Crystal, Space group, Case, Theory, Volume [Å³ per atom], measured
Pd3Sn, P-6m2, -1.2% biaxial strain in the (0001) plane, SevenNet-0 (machine-learned potential), 17.4, unstrained Pd3Sn (Pm-3m): volume = 15.71 Å³/atom (diffraction)
GaGeN2, P63/mmc, -, MACE-MPA-0 (machine-learned potential), 12.4, -
magnesium oxide (MgO), No. 136, -, rigid-ion Morse (force field), 12.6, MgO (Fm-3m): volume = 9.33 Å³/atom (diffraction)
CuPt-ordered GaAlAs2, No. 160, pressure: 3 GPa, GFN1-xTB (tight binding), 21.9, -
vacancy-ordered double perovskite Cs2WCl6, Fm-3m, -, PET-OMAD-S (machine-learned potential), 28.8, "volume = 29.87 Å³/atom (293 K, diffraction)"
Mg4SSeTe2, P-42m, +1% biaxial strain in the (001) plane, LDA, 27.7, -
CdZnS2, No. 115, "ε_[110] = -1%, uniaxial", LDA, 21.2, -
Ni4GeSi3, No. 146, under biaxial strain of -3% in the (10-10) plane, PBE, 11.7, -